{"compound": "La3Si2N3O4", "space_group": "Immm", "method": "PET-OMAD-S (machine-learned potential)", "Hill-averaged shear modulus GH [GPa]": 96.81, "E_VRH [GPa]": 244.2, "Poisson's ratio (Voigt–Reuss–Hill average)": 0.261, "aggregate compressional wave velocity VP [km s⁻¹]": 6.676, "speed of sound (shear waves, polycrystal) [km s⁻¹]": 3.796, "Debye temperature (elastic) [K]": 549.9}
{"compound": "wurtzite magnesium telluride", "system": "under biaxial strain of +4.5% in the (10-10) plane", "method": "RPBE", "mean atomic volume [Å3/atom]": 37.3, "expt.": "unstrained MgTe (P63mc): volume = 32.42 Å³/atom (diffraction)"}
{"compound": "TaMoSe4", "system": "isolated sheet, in-plane uniaxial ε = +3%, ⊥ shortest lattice translation", "method": "PET-MAD-S 1.6 (machine-learned potential)", "remark": "without LO-TO splitting", "highest-frequency Γ mode without LO–TO splitting [cm-1]": 312}
{"compound": "ScSn3Si4", "space_group": "Pm-3m", "system": "under biaxial strain of +0.75% in the (001) plane", "method": "PBE", "density of electronic states g(E) within roughly 0.2 eV on either side of the Fermi level [states/eV per atom]": 0.616, "elastic strain energy [meV atom⁻¹]": 1.002, "half-trace of the in-plane stress tensor (compression negative) [GPa]": 1.080}
{"compound": "SnSiN2O", "space_group": "Cc", "method": "SevenNet-0+D3(BJ) (machine-learned potential)", "lowest zone-center optical phonon frequency (negative if imaginary) [cm-1]": 106.6}
{"compound": "hexagonal InGaO3", "system": "[0001] axis strained uniaxially by +1%", "method": "PBEsol", "average lateral strain [%]": -0.302}
{"compound": "HfCo2", "space_group": "Fd-3m", "method": "WC", "density of electronic states g(E) within roughly 0.2 eV on either side of the Fermi level [states/eV per atom]": 1.346, "highest spin magnetic moment among all atomic sites [μ_B]": 0.000}
{"compound": "MoTaTe4", "space_group": "P-6m2", "system": "+2% biaxial strain parallel to (0001), zero out-of-plane strain", "method": "rev-vdW-DF2", "density of electronic states g(E) within roughly 0.2 eV on either side of the Fermi level [states/eV per atom]": 0.536, "half-trace of the in-plane stress tensor (compression negative) [GPa]": 2.752}
{"compound": "FeCl2", "space_group": "C2/m", "system": "+1.5% uniaxial strain along [010]", "method": "rev-vdW-DF2", "remark": "not the ground state; doubtful", "density of electronic states g(E) within roughly 0.4 eV on either side of the Fermi level [states/eV per atom]": 0.947}
{"compound": "CsAlSeTe", "space_group": "Fmmm", "method": "GW (G₀W₀@PBE)", "calculated lowest direct bandgap [eV]": 3.525}
{"compound": "MgOsO3", "space_group": "R-3", "method": "PET-OMat-S (machine-learned potential)", "lowest zone-center optical phonon frequency (negative if imaginary) [cm-1]": 136.5}
{"compound": "Ga4Te2SeS", "system": "isolated sheet, uniaxially strained by -2% along a shortest lattice vector", "method": "PBEsol", "elastic strain energy [meV atom⁻¹]": 2.991, "2D uniaxial stress σ (positive in tension) [N/m]": -1.415}